Computed values

DFT (r2SCAN) predicts that LaTaO4 in C2/c has a highest Γ-point phonon frequency without LO–TO splitting of 803 cm-1, a scattering efficiency S of the strongest band at Raman shifts from 120 to 400 cm⁻¹ of 178.2 10⁻⁹ per cm and steradian, a total Raman efficiency S_tot in the 120–400 cm⁻¹ window without LO lines of 478.9 10⁻⁹ per cm and steradian and an integrated intensity of the strongest Raman peak between 120 and 400 cm⁻¹ relative to the whole spectrum of 18 %. In experiments on LaTaO4 (P21/c), the highest zone-centre phonon is 832 cm⁻¹ (polycrystal, 97.5% dense, infrared reflectivity fit). r²SCAN+rVV10 gives tin(II) monofluorophosphate (SnPO3F) in P21/c a highest Γ-point phonon frequency without LO–TO splitting of 1187 cm-1, a phonon frequency ω of the strongest Raman-active mode with 120 < ω < 400 cm⁻¹ of 247 cm-1, a scattering efficiency S of the strongest band at Raman shifts from 120 to 400 cm⁻¹ of 109.6 10⁻⁹ per cm and steradian, a total Raman efficiency S_tot in the 120–400 cm⁻¹ window without LO lines of 187.9 10⁻⁹ per cm and steradian and an integrated intensity of the strongest Raman peak between 120 and 400 cm⁻¹ relative to the whole spectrum of 27 %. r²SCAN+rVV10 gives CaHgCl4 in P-1 a highest Γ-point phonon frequency without LO–TO splitting of 285 cm-1, a phonon frequency ω of the strongest Raman-active mode with 120 < ω < 400 cm⁻¹ of 239 cm-1, a scattering efficiency S of the strongest band at Raman shifts from 120 to 400 cm⁻¹ of 471.1 10⁻⁹ per cm and steradian, a total Raman efficiency S_tot in the 120–400 cm⁻¹ window without LO lines of 681.6 10⁻⁹ per cm and steradian and an integrated intensity of the strongest Raman peak between 120 and 400 cm⁻¹ relative to the total above 50 cm⁻¹ (LO modes excluded) of 51 %. DFT (r2SCAN) gives Rb3Bi2Cl9 in P321 (window: 120 400) a highest Γ-point phonon frequency without LO–TO splitting of 286 cm-1. DFT (r2SCAN) gives K2P2O5 in P-1 a highest Γ-point phonon frequency without LO–TO splitting of 1240 cm-1, a phonon frequency ω of the strongest Raman-active mode with 120 < ω < 400 cm⁻¹ of 304 cm-1, a scattering efficiency S of the strongest band at Raman shifts from 120 to 400 cm⁻¹ of 32.0 10⁻⁹ per cm and steradian, a total Raman efficiency S_tot in the 120–400 cm⁻¹ window without LO lines of 98.6 10⁻⁹ per cm and steradian and an integrated intensity of the strongest Raman peak between 120 and 400 cm⁻¹ relative to the whole spectrum of 17 %. DFT (r2SCAN) predicts that rubidium germanium chloride (RbGeCl3) in P213 has a highest Γ-point phonon frequency without LO–TO splitting of 312 cm-1, a phonon frequency ω of the strongest Raman-active mode with 120 < ω < 400 cm⁻¹ of 288 cm-1, a scattering efficiency S of the strongest band at Raman shifts from 120 to 400 cm⁻¹ of 261.7 10⁻⁹ per cm and steradian, a total Raman efficiency S_tot in the 120–400 cm⁻¹ window without LO lines of 789.3 10⁻⁹ per cm and steradian and an integrated intensity of the strongest Raman peak between 120 and 400 cm⁻¹ relative to the whole spectrum of 26 %. DFT (r2SCAN) predicts that rubidium scandium double tungstate (RbScW2O8) in P-3m1 has a highest Γ-point phonon frequency without LO–TO splitting of 1017 cm-1, a phonon frequency ω of the strongest Raman-active mode with 120 < ω < 400 cm⁻¹ of 345 cm-1, a scattering efficiency S of the strongest band at Raman shifts from 120 to 400 cm⁻¹ of 108.1 10⁻⁹ per cm and steradian, a total Raman efficiency S_tot in the 120–400 cm⁻¹ window without LO lines of 141.3 10⁻⁹ per cm and steradian and an integrated intensity of the strongest Raman peak between 120 and 400 cm⁻¹ relative to the whole spectrum of 21 %. DFT (r2SCAN) gives NaCo(CO3)2 in P-3 a highest Γ-point phonon frequency without LO–TO splitting of 1419 cm-1, a frequency of the most intense IR-active mode of 1369 cm-1, a strongest IR peak intensity normalized to the sum of all IR intensities of 87 %, an IR intensity of the strongest mode of 8544 km/mol per formula unit and a volume-normalized sum of all IR mode intensities of 93.62 km/mol per Å³. DFT (r2SCAN) predicts that Na2Zn(SeO3)2 in R-3 has a highest Γ-point phonon frequency without LO–TO splitting of 801 cm-1, a phonon frequency ω of the strongest Raman-active mode with 700 < ω < 1400 cm⁻¹ of 801 cm-1, a scattering efficiency S of the strongest band at Raman shifts from 700 to 1400 cm⁻¹ of 342.4 10⁻⁹ per cm and steradian, a total Raman efficiency S_tot in the 700–1400 cm⁻¹ window without LO lines of 342.4 10⁻⁹ per cm and steradian and an integrated intensity of the strongest Raman peak between 700 and 1400 cm⁻¹ relative to the whole spectrum of 57 %. r²SCAN+rVV10 gives rhombohedral LaAlO3 in R-3c a highest Γ-point phonon frequency without LO–TO splitting of 777 cm-1, a phonon frequency ω of the strongest Raman-active mode with 120 < ω < 400 cm⁻¹ of 143 cm-1, a scattering efficiency S of the strongest band at Raman shifts from 120 to 400 cm⁻¹ of 126.8 10⁻⁹ per cm and steradian, a total Raman efficiency S_tot in the 120–400 cm⁻¹ window without LO lines of 132.3 10⁻⁹ per cm and steradian and an integrated intensity of the strongest Raman peak between 120 and 400 cm⁻¹ relative to the whole spectrum of 93 %. r²SCAN+rVV10 gives rubidium hexachlorostannate (Rb2SnCl6) in Fm-3m a highest Γ-point phonon frequency without LO–TO splitting of 314 cm-1, a phonon frequency ω of the strongest Raman-active mode with 120 < ω < 400 cm⁻¹ of 314 cm-1, a scattering efficiency S of the strongest band at Raman shifts from 120 to 400 cm⁻¹ of 368.6 10⁻⁹ per cm and steradian, a total Raman efficiency S_tot in the 120–400 cm⁻¹ window without LO lines of 621.9 10⁻⁹ per cm and steradian and an integrated intensity of the strongest Raman peak between 120 and 400 cm⁻¹ relative to the whole spectrum of 59 %. As measured, Rb2SnCl6 (Fm-3m) has a highest zone-centre phonon of 318 cm⁻¹ (at room temperature, by Raman spectroscopy, on small crystals). DFT (r2SCAN) predicts that ScTiB4 in P6/mmm has a highest Γ-point phonon frequency without LO–TO splitting of 860 cm-1, a min. optical phonon freq. of 282 cm-1 and a phonon ω_rms of 532 cm-1.